Calculated properties

- GaPSe4 [I-4], (100)-oriented surface, film thickness 9.0 Å: revPBE IP 5.4 eV
- ordered InSe0.5S0.5 [P3m1], sheet, 2 ML: PBE+D3(BJ) IP 5.8 eV
- ordered Ga0.6Al0.4As [Imm2], (100)-oriented surface, film thickness 6.1 Å: DFT-LDA IP 5.2 eV
- La4N2S3 [Pnnm], (100)-oriented surface, film thickness 13.6 Å: DFT (PBE) (remark: doubtful: the cells may differ in a second way, such as a distortion that only some of them made, so their differences needn't come from the stated change) IP 2.9 eV
- Mg4SiGe [R-3m], (11-20) surface, 9.0 Å film: DFT (PBEsol) IP 3.9 eV
- ordered Ge0.5Si0.5O2 [P-421m], (001)-oriented surface, film thickness 11.1 Å: PBE0@PBE IP 8.1 eV
- AlSb [F-43m], (110) surface, 13.1 Å film: DFT-LDA IP 5.0 eV; vs experiment: ionisation energy = 5.22 eV ((110) face)
- beta-Si3N4 [P63/m], (0001) surface, 5.8 Å film: PBE0@PBE IP 7.5 eV